First-principles data

The (100) facet of NiPtGe2 [Pmn2_1] (7.1 Å film) was studied in DFT (LDA), where its work function equals 4.96 eV.
YKS2 [R-3m] was studied in revPBE, where its calculated band gap equals 2.44 eV. In the lab, YKS2 (R-3m) shows a band gap of 4.01 eV (doped, band edge in photoluminescence excitation).
Within HSE06@PBE, the (010) facet of HZO [Pmmn] (5.4 Å film) is found to have a calculated band gap of 4.41 eV.
A two-dimensional crystal of In2SeS [P3m1] (3 layers) was studied in DFT (LDA) (remark: doubtful), where its ionization energy equals 5.98 eV.
A sheet of 3R-NbSe2 [R3m] (4 layers) was studied in PBE+D3(BJ), where its cleavage energy equals 0.63 J/m².
Si4SnGe3 [P-43m] was studied in PET-OMAD-S (machine-learned potential), where its bulk modulus equals 71 GPa.
Within PW91, I_S in PbNbS2 [P6_3/mmc] (1 in 16) is found to have a density of states within about 0.4 eV of the Fermi level of 0.293 states/eV per atom.
Within DFT-PBEsol, SnGe2SiO8 [Cmm2] is found to have a lattice constant a of 6.241 Å, a lattice constant b of 6.355 Å and a lattice constant c of 5.858 Å.
H_i^{0} in ScSb3Se4Te2 [Cm] (30-atom cell, from the pure elements) was studied in MACE-MPA-0+D3(BJ) (machine-learned potential), where its formation energy equals 0.40 eV.
The (11-20) facet of Al3Ga2As5 [R3m] (8.1 Å film) was studied in DFT-HSE06, where its calculated smallest direct gap equals 2.189 eV.
Within DFT-PBEsol, Sn2GeSi [P3m1] is found to have an elastic constant C13 of 33.37 GPa, an elastic constant C33 of 108.0 GPa and an elastic constant C44 of 22.08 GPa.
The (010) facet of sodium nitrite [Imm2] (13.6 Å film) was studied in LAK, where its electron affinity equals 4.34 eV.
V2WTa3C6 [P-6] was studied in DFT-r2SCAN, where its density of states within about 0.4 eV of the Fermi level equals 0.434 states/eV per atom.
The (110) surface of CdO [F-43m] (5.4 Å film) was studied in HSE06+D3(BJ), where its ionization energy equals 6.35 eV.
CuZnCdMgO4 [Pm] was studied in DFT-PBE, where its magnetic moment equals 0.12 μB per atom.
Ta2HfC3 [I4/mmm] was studied in DFT-PBE, where its density of states within about 0.4 eV of the Fermi level equals 0.288 states/eV per atom.
V_Se^{0} (site 4 of 4) in TiMo2WSe8 [P-6m2] (36-atom cell) was studied in PBE+D3(BJ), where its mean outward shift of the defect site's first shell of neighbours equals -0.072 Å and its largest shift of a host atom equals 0.081 Å.
Within optB88-vdW, WTaTe4 [P-6m2] is found to have a bulk modulus of 37 GPa.
Within PET-OMat-S (machine-learned potential), a neutral Pt vacancy (site 2 of 2) in Fe12Pt3Pd [I4/mmm] (32-atom cell, from the pure elements) is found to have a formation energy of 2.75 eV.
In3Se2S [Cm] was studied in PET-MAD-S 1.6+D3(BJ) (machine-learned potential), where its formation energy equals -0.70 eV per atom.
Sb_Zn^{0} (site 5 of 6) in GaZn2Li2Sb [Pm] (36-atom cell) was studied in r²SCAN+SOC, where its density of states within about 0.4 eV of the Fermi level equals 0.161 states/eV per atom.
The (001) facet of rocksalt europium monoxide (5.1 Å film) was studied in DFT-PBEsol (remark: doubtful: it includes the strain energy of another functional's geometry), where its surface energy equals 0.66 J/m².
SnGe2Si5 [Cm] was studied in AM05 (remark: doubtful), where its electron effective mass equals 0.25 electron masses.
Within DFT-PBE, Co [Fm-3m] is found to have a magnetic moment of 1.62 μB per atom. Experimentally, Co (Fm-3m) has a saturation moment per atom of 1.7 μB (fcc, approximate value).